Within WC, the (100) facet of Co2Al5 (C2/m, #12) (12.6 Å film) is found to have a workfunction of 4.2 eV.
Within DFT-PBEsol, Ge4SnSiN8 (R3m) is found to have a vL (polycrystal) of 8.368 km/s, an isotropic aggregate VS of 5.038 km/s and a Debye temperature from elastic wave velocities of 764.6 K.
Within DFT-r2SCAN, the (111) surface of NaTh3 (Pm-3m) (11.4 Å film) is found to have an average nearest-neighbor distance ⟨dNN⟩ of 3.414 Å, a film thickness (nucleus to nucleus) of 10.04 Å and a smallest interatomic separation of 3.361 Å.
A (110) film of YPbPS (about 12 Å thick (on the ordered crystal's own axes), with Bi for the outermost Y) was studied in DFT-HSE06, where its IP equals 3.8 eV.
Within LDA (VWN), the (010) facet of TiSi (Cmmm, #65) (4.1 Å film) is found to have a density of states within about 0.2 eV of the Fermi energy of 0.539 states/eV per atom.
Within DFT-PBEsol, the (001) facet of BaLa2HfO6 (P21/c, #14) (4.4 Å film) is found to have an average nearest-neighbor distance ⟨dNN⟩ of 2.160 Å, a film thickness (nucleus to nucleus) of 3.658 Å and a smallest interatomic separation of 2.107 Å.
Sn2Pb2Se3S (I4/mmm, #139) was studied in PET-OMAD-S (machine-learned potential), where its volume per atom equals 27 Å3/atom.
The (010) facet of Ga4PAsSb2 (Cm, #8) (4.1 Å film) was studied in rSCAN, where its electron affinity equals 3.8 eV.
InGaSSe (R3m, #160) was studied in rSCAN, where its hole eff. mass (directional harmonic avg.) equals 0.327 m0.
Within PBEsol+SOC, the (0001) facet of 4H-Au (4.8 Å film) (remark: doubtful) is found to have a density of states within about 0.2 eV of the Fermi energy of 0.327 states/eV per atom.
Within DFT (LDA), In4AlGaSe3S3 (Cm, #8) (remark: doubtful: it includes the strain energy of another functional's geometry) is found to have a formation energy of -0.6 eV atom⁻¹.
Within DFT-PBEsol, Li2TaNbO6 (R3) is found to have a cell parameter a of 5.201 Å and a length of lattice vector c of 14.19 Å.
Within SevenNet-0 (machine-learned potential), neutral antisite selenium on the tungsten sublattice (SeW) (site 1 of 2) in NbW2MoSe8 (Pmm2, #25) (24-atom cell, from the pure elements) (remark: doubtful: it includes the strain energy of another functional's geometry) is found to have an E_form of 3.9 eV.
Within PBE+D3(BJ), Nb4S3Se2Te3 (Pm) is found to have a mean nearest-neighbour (NN) distance of niobium for a coordination number of 6 of 2.623 Å.
The (001) surface of Mn2ZnS3 (Immm) (16.0 Å film) was studied in DFT-PBEsol (remark: not the ground state), where its calculated band gap equals 0.0 eV.
Within PBE+D3(BJ), the (10-10) facet of 2H-InAs (11.2 Å film) is found to have an IP of 4.8 eV. In experiments on InAs (F-43m), the ionisation energy is 5.31 eV (photothreshold).
Within PBE+D3(BJ), neutral antisite tellurium on the antimony sublattice (TeSb) (site 2 of 3) in BiSb3SeTe5 (Cm, #8) (30-atom cell, from the pure elements) is found to have an E_form of 0.9 eV.
Within PET-OMat-S (machine-learned potential), a vanadium dopant on a tungsten site in NbWSe4 (P-6m2, #187) (1 in 4) (remark: doubtful: it includes the strain energy of another functional's geometry) is found to have an energy of substitution of -0.6 eV.
Within DFT-PBEsol, a neutral aluminum vacancy (VAl) (site 1 of 2) in InGa3Al2P6 (R3, #146) (24-atom cell) is found to have a mean outward displacement of first-shell atoms from the defect site of -0.217 Å and a largest host-atom relaxation distance of 0.246 Å.
A sheet of PAsO4 (Pnma, #62) (2 layers) was studied in DFT (LDA), where its IP equals 9.0 eV.
PdPTe (Cm, #8) was studied in DFT-PBEsol, where its density of states within about 0.2 eV of the Fermi energy equals 0.423 states/eV per atom and its mean Fermi velocity ⟨vF⟩ equals 7.615 10⁵ m/s.
Hf4NbC3N2 (Imm2, #44) was studied in PET-OMAD-S (machine-learned potential), where its formation energy equals -1.4 eV atom⁻¹.
Within DFT-PBE, a neutral oxygen vacancy (VO) (site 1 of 4) in ZrGe3O8 (Pmmm, #47) (36-atom cell, from the pure elements) (remark: doubtful: it includes the strain energy of another functional's geometry) is found to have an E_form of 4.3 eV.
Within HSE06+D3(BJ), a sheet of rhombohedral Sb2Se3 (2 layers) (remark: doubtful: the step to a band edge, which was taken from another method's bands, may not hold here) is found to have an IP of 5.3 eV. Experiment gives Sb2Se3 (orthorhombic, Pbnm setting, Pnma) an ionisation energy of 5.13 eV ((100) face, XPS valence band edge and secondary electron cut-off).
Within DFT-PBEsol, GaAlN2 (Cm, #8) is found to have a cell parameter a of 16.34 Å, a b-axis length of 3.146 Å and a length of lattice vector c of 5.094 Å.
Within PBE+D3(BJ), an arsenic dopant on a tellurium site (AsTe) (site 3 of 3) in Sb4Se3Te3 (P1, #1) (1 in 9) is found to have a cell parameter a of 4.114 Å, a b-axis length of 7.121 Å, a length of lattice vector c of 9.906 Å, a mean dopant-site bond length (CN = 6) of 2.927 Å and a change in average atomic volume of -2.347 %.
Within MACE-MPA-0 (machine-learned potential), neutral interstitial germanium (Ge_i) in SnGe6Si (P3m1, #156) (32-atom cell, from the pure elements) is found to have an E_form of 2.2 eV.
Within DFT-PBEsol, the (100) facet of HfNiSi2 (Pmn21, #31) (5.7 Å film) is found to have a workfunction of 4.3 eV.
Within GFN1-xTB (tight binding), Mo3ReS8 (Pmm2, #25) (remark: doubtful: it relaxed to a cell whose proportions differ from the given one's by over 8%) is found to have a density of states within about 0.4 eV of the Fermi energy of 0.280 states/eV per atom.
Within DFT-PBE, neutral antisite mercury on the sulfur sublattice (HgS) (5-fold site) in Ba2CuHgS4 (P4/mmm, #123) (32-atom cell) (remark: doubtful) is found to have a density of states within about 0.4 eV of the Fermi energy of 0.146 states/eV per atom.
Within DFT-PBE, HgMnO3 (Pm-3m, #221) is found to have a Poisson's ratio (Hill) of 0.354, a vL (polycrystal) of 5.251 km/s, an isotropic aggregate VS of 2.496 km/s and a Debye temperature from elastic wave velocities of 376.0 K.
The (0001) facet of VGe2 (P6222, #180) (6.6 Å film) was studied in PET-OMat-S (machine-learned potential), where its surface energy per unit area equals 1.3 J m-2.